DFT results

At the HSEsol level, trigonal ordered Si0.5Ge0.5 (#156) shows a theoretical Eg of 1.0 eV. As measured, Si0.5Ge0.5 (alloy, amorphous) has an optical gap of 1.43 eV (film, hydrogenated a-Si,Ge:H, about 50 at.% Ge, magnetron sputtered, Tauc plot).
At the PBE+D3+SOC level, rhombohedral BiSb (#160) shows a volume per atom of 34 A^3/atom.
According to PBE0, Ba4Zr3SnO12 (P4/mmm) has a theoretical direct band gap of 5.413 eV.
At the GW (G0W0@PBE) level, cubic perovskite PbSnO3 (Pm-3m) (at 2.5 GPa) shows a theoretical direct band gap of 4.015 eV. Measurements on PbSnO3 (Fd-3m) at ambient pressure find a band gap of 2.8 eV (powder, UV-vis diffuse reflectance).
According to LDA, orthorhombic SiO2 (#46) has a volume per atom of 17 A^3/atom. Measurements on SiO2 (P3221) find a volume of 12.56 Å³/atom (diffraction).
According to WC, tetragonal Zr2CN (#123) ([110]–[001] shear strain: +3.6%) has a density of states N(E) averaged over approximately EF ± 0.4 eV of 0.268 states/eV per atom.
At the PBE level, hexagonal Co6MoAl (#187) (biaxial ε∥ = -1.6%, (11-20) plane) shows a volume per atom of 11 A^3/atom.
At the r2SCAN level, InAl2Sb3 (P1) (+3% uniaxial strain along [001]) shows a d_max from Sb to its first coordination shell of 2.851 angstrom and an average transverse strain of -0.740 %.
At the PBEsol level, FeCoNi (P3m1) shows an average Fermi velocity of 2.413 10⁵ m/s.
At the PBE level, tetragonal TaGeSi (#107) (using the WGeSi cell parameters) shows a density of states N(E) averaged over approximately EF ± 0.2 eV of 0.269 states/eV per atom.
According to LDA, GaAl4Sb5 (R3m) has a hole effective mass mh* harmonically averaged over directions of 0.144 m₀.
According to PET-OMat-S (machine-learned potential), tetragonal MnCoNa2O4 (#119) (remark: without LO-TO splitting) has an ω_max(Γ) of 565 cm^-1.
According to RPBE, cubic PtRb2H6 (#225) has an average ε∞ of 2.686, an isotropically averaged refractive index n(λ → ∞) of 1.639 and a signed birefringence (nε − nω) of 0.000.
According to PBE+D3(BJ), wurtzite ZnSe (#186) has a formation energy from the elements of -0.6 eV atom⁻¹. In experiments on ZnSe (F-43m), the formation enthalpy is -163 kJ/mol (298 K).
At the PBE+U level, orthorhombic Ag4Gd3Ge4 (#71) shows a largest local magnetic moment (spin contribution) of 6.950 μ_B.
At the PET-OMAD-S+D3(BJ) (machine-learned potential) level, SiS2 (P21/c) shows a formation energy from the elements of -0.8 eV atom⁻¹. Measurements on SiS2 (Ibam) find a formation enthalpy of -250 kJ/mol, or -0.88 eV/atom (298 K, thermochemical tables).
At the PBE+D3(BJ) level, trigonal ordered PbSi0.5Ge0.5N2 (#156) (biaxial ε∥ = +2%, (0001) plane) shows a unit-cell edge length a of 3.245 angstrom, a c-axis length of 14.32 angstrom, a calculated density of 7.261 g/cm³, a mean nearest-neighbour (NN) spacing of 1.946 angstrom, a d_min(Pb–first shell) of 2.271 angstrom and a d_max from Pb to its first coordination shell of 2.275 angstrom.
At the PBEsol level, orthorhombic TaFeCa4O8 (#65) shows a calculated density of 5.120 g/cm³, a mean nearest-neighbour (NN) spacing of 1.998 angstrom, a unit-cell edge length a of 5.360 angstrom, a cell parameter along the b axis of 11.92 angstrom, a c-axis length of 5.329 angstrom and an average Ca-site bond length (9 nearest neighbors) of 2.586 angstrom.
At the SevenNet-l3i5 (machine-learned potential) level, tetragonal ordered AlAs0.4Sb0.6 (#119) shows a C44 of 25.91 GPa.
At the GLLB-SC level, monoclinic Ga3ScO6 (#8) shows a theoretical Eg of 4.9 eV.
According to PBE, Al4P2AsSb (Pmm2) (+1.5% uniaxial strain along [100], other dimensions held) has a mean nearest-neighbour (NN) spacing of 2.464 angstrom, a d_min(Al–first shell) of 2.431 angstrom and a d_max from Al to its first coordination shell of 2.647 angstrom.
At the LDA level, rhombohedral YCl (#166) shows a volume per atom of 26 A^3/atom.
At the HSE06 level, CaCoO2 (P4/mmm) shows a magnetic moment of 0.7 μB per atom.
According to PBE+D3(BJ), monoclinic BiSbSeTe2 (#8) has a volume per atom of 31 A^3/atom.
According to MS2, CsCl-type RuZr has a density of states N(E) averaged over approximately EF ± 0.2 eV of 0.270 states/eV per atom and an average Fermi velocity of 7.059 10⁵ m/s.
At the PET-OMat-S (machine-learned potential) level, NbTaC2 (P4/mmm) shows a formation energy from the elements of -0.6 eV atom⁻¹.
At the r²SCAN+rVV10 level, orthorhombic Ni4CoSi10 (#71) (biaxial ε∥ = +2%, (010) plane) (remark: doubtful: the average over energy may be far from the value at the Fermi level itself, and can even change the other way) shows a density of states N(E) averaged over approximately EF ± 0.4 eV of 0.193 states/eV per atom.
According to MS2, tetragonal NbLi2Se2 (#115) (ordering with P-4m2 symmetry, 33% of pairs unlike) has a density of states N(E) averaged over approximately EF ± 0.4 eV of 0.784 states/eV per atom.
At the r²SCAN+D3(BJ) level, orthorhombic ReMo2WS8 (#25) shows a formation energy from the elements of -0.9 eV atom⁻¹.
According to PBEsol, tetragonal CuLi2NaO2 (#107) (biaxial ε∥ = -1.5%, (001) plane) has a volume per atom of 11 A^3/atom.
At the r²SCAN+D3(BJ) level, tetragonal GaCuO2 (#107) (P = 16 GPa) shows a volume change of -17.72 %.
At the PBE+U level, hexagonal Ti3SrEu2O9 (#194) shows a unit-cell edge length a of 5.624 angstrom and a c-axis length of 13.87 angstrom.